At the HSE06 level, trigonal K2NiCl6 (P-3m1, no. 164) shows a computed band gap of 1.65 eV.
At the r²SCAN level, orthorhombic LiClO4 (Cmcm, no. 63) shows a computed band gap of 6.91 eV.
At the HSE06 level, monoclinic Hg4AsCl4 (C2/m, no. 12) shows a computed band gap of 2.26 eV.
At the an optimally tuned hybrid with spin-orbit coupling level, monoclinic K2PoO3 (Cm, no. 8) shows a computed band gap of 4.77 eV.
According to r²SCAN, orthorhombic RbLiSi2O5 (P21212, no. 18) has a computed band gap of 5.27 eV.
At the HSE06 level, hexagonal NaBaSb (P63/mmc, no. 194) shows a computed band gap of 0.82 eV.
According to HSE06, orthorhombic LiInTiO4 (Imma, no. 74) has a computed band gap of 4.24 eV.
According to r2SCAN+rVV10, hexagonal SrAgSb (P63/mmc, no. 194) has a computed band gap of 0.20 eV.
At the HSE06 level, Ba2PtO3 (Immm) shows a computed band gap of 1.70 eV.
At the r²SCAN level, orthorhombic NaCrF3 (Pnma, no. 62) shows a computed band gap of 1.77 eV.
At the HSE06 level, trigonal CsTlTa2S6 (P3m1, no. 156) shows a computed band gap of 0.88 eV.
According to an optimally tuned hybrid with spin-orbit coupling, CaYO2(NO2) (Cmm2) has a computed band gap of 4.66 eV.
At the HSE06 level, CdI2-type GeI2 (P-3m1, no. 164) shows a computed band gap of 2.64 eV. Experiment gives it a band gap of 2.59 eV (optical measurement).
At the DD-r2SCANH with spin-orbit coupling level, CsAgCl2 (I-4m2) shows a computed band gap of 5.83 eV. When CsAgCl2 (Cmcm) is measured, the band gap is 4.17 eV (powder, UV-vis absorption).
According to r2SCAN+rVV10, trigonal Hg3O2(TeO3) (P3m1, no. 156) has a computed band gap of 0.65 eV.
According to DD-r2SCANH with spin-orbit coupling, IrPSe (P213) has a computed band gap of 2.04 eV.
At the r2SCAN+rVV10 level, PbBiTe2Br (Pnma) shows a computed band gap of 0.91 eV.
At the HSEsol level, trigonal KNa2Be3Sb3 (P3m1, no. 156) shows a computed band gap of 1.10 eV.
According to r²SCAN, orthorhombic ScWB3 (Cmcm, no. 63) has a computed band gap of 0.00 eV.
According to r2SCAN+U, orthorhombic Ca3Co2O6 (Fdd2, no. 43) (NM calculation) has a computed band gap of 2.38 eV. As measured, Ca3Co2O6 (R-3c) has a band gap of 1.55 eV (film, 100 nm, optical absorption).
At the r²SCAN level, o-LiBH4 shows a computed band gap of 7.62 eV.
At the HSE06 level, Sr2LuPaO6 (P21/c) shows a computed band gap of 5.36 eV.
At the HSE06 level, orthorhombic BaAg2SnSe4 (I222, no. 23) shows a computed band gap of 0.97 eV. Measurements on BaAg2SnSe4 (I222) find a band gap of 1.42 eV (298 K, diffuse reflectance).
According to HSE06, Cs2TlCl5 (P4/mmm) has a computed band gap of 2.81 eV.
According to r²SCAN, cubic Cs2ThUO6 (Fm-3m, no. 225) has a computed band gap of 2.06 eV.
At the an optimally tuned hybrid with spin-orbit coupling level, rhombohedral SrMg(CO3)2 (R-3, no. 148) shows a computed band gap of 9.25 eV.
According to r²SCAN, orthorhombic KBiTi2O6 (Amm2, no. 38) has a computed band gap of 2.92 eV. When K0.5Bi0.5TiO3 (alloy, P4mm) is measured, the optical gap is 3.01 eV (ceramic, direct, UV-visible).
According to r2SCAN+rVV10, ZnSeO3 (R-3) has a computed band gap of 3.72 eV.
At the r²SCAN level, cubic Tm8Rh3Ir5 (Pm-3m, no. 221) (remark: 4f levels left out) shows a computed band gap of 0.00 eV.
According to HSE06, hexagonal Na2Se2 (P63/mmc, no. 194) has a computed band gap of 1.41 eV.
At the r²SCAN level, LiCoSCl (I212121) shows a computed band gap of 1.12 eV.
According to r²SCAN, rhombohedral LaAcGa2O6 (R32, no. 155) has a computed band gap of 4.12 eV.